Simulation summary

Q: What does DFT-r2SCAN give for Pr5C2Cl9 in P-1?
A: The volume is 24 Å³ per atom.
Measurements on it find a volume of 23.61 Å³/atom (diffraction).

Task: estimate the DFT-r2SCAN result for Sc₃Hf₂ in C2/c.
Answer: volume 23 Å³ per atom

Q: What does DFT-r2SCAN give for Mo₃Rh₂Ir₃ in Immm?
A: The volume is 14 Å³ per atom.

Task: estimate the DFT-r2SCAN result for YMgNi₁₀ in Pmmm.
Answer: volume 13 Å³ per atom

Task: estimate the DFT-r2SCAN result for Y3Pt2In3 in P-62m.
Answer: volume 23 Å³ per atom

Q: What does r2SCAN+U give for Rb2KPuO5 in Immm?
A: The volume is 19 Å³ per atom.

Q: What does r2SCAN+U give for MnSnVF₆ in P-31c?
A: The volume is 15 Å³ per atom.

Task: estimate the r2SCAN+rVV10 result for C₂₄H₃₂FeN₈O₄ in P-1.
Answer: volume 9 Å³ per atom

Task: estimate the DFT-r2SCAN result for LiCeCuS3 in P21/m.
Answer: volume 19 Å³ per atom

Task: estimate the DFT-r2SCAN result for SrPd₈Ga₄ in I4/mmm.
Answer: volume 16 Å³ per atom

Q: What does DFT-r2SCAN give for Li2Pd5Sn in I4/mmm?
A: The volume is 15 Å³ per atom.

Task: estimate the r2SCAN+rVV10 result for KAgIBr₆ in P1.
Answer: volume 32 Å³ per atom

Q: What does DFT-r2SCAN give for La2Ni15Al2 in R-3m?
A: The volume is 13 Å³ per atom.

Q: What does DFT-r2SCAN give for Cr₃B₂ in P4/mbm?
A: The volume is 9 Å³ per atom.

Task: estimate the r2SCAN+rVV10 result for Cs₉Fe₂Se₇ in P2₁3.
Answer: volume 38 Å³ per atom

Task: estimate the DFT-r2SCAN result for V₆WGe in Amm2.
Answer: volume 14 Å³ per atom